When Cu4P2Sr (R-3m, no. 166) is calculated with r2SCAN, the bulk modulus is 97 GPa.

When ScWC2 (P63/m) is calculated with PBEsol, the bulk modulus is 265 GPa.

When Cl6CsHfRb (F-43m, no. 216) is calculated with r2SCAN, the bulk modulus is 13 GPa.

We ran r2SCAN on LaVO4 (P21/c) and found that its bulk modulus is 105 GPa. When it is measured, the bulk modulus is 106 GPa (equation of state).

When CaF2Ne (Fm-3m, no. 225) is calculated with r2SCAN, the bulk modulus is 83 GPa.

We ran r2SCAN on O5SiSrTi (C2/c, no. 15) and found that its bulk modulus is 140 GPa.

We ran r2SCAN on N2NbYb (R-3m, no. 166) and found that its bulk modulus is 234 GPa.

When B2O6RbTa (Cm, no. 8) is calculated with r2SCAN, the bulk modulus is 84 GPa.

We ran r2SCAN+rVV10 on H2KPS4 (Fdd2, no. 43) and found that its bulk modulus is 14 GPa.

We ran r2SCAN on monazite-type bismuth phosphate and found that its bulk modulus is 108 GPa. In experiments on BiPO4 (P21/c), the bulk modulus is 101 GPa (monazite-type monoclinic (phase II), 300 K, high-pressure powder XRD).

We ran r2SCAN on BBaGaO4 (P-6, no. 174) and found that its bulk modulus is 123 GPa.

When indium oxide (In2O3) (Pbcn, no. 60) is calculated with r2SCAN, the bulk modulus is 183 GPa. Experimentally, In2O3 (Ia-3) has a bulk modulus of 184 GPa (powder, synchrotron XRD in diamond anvil cell at room temperature).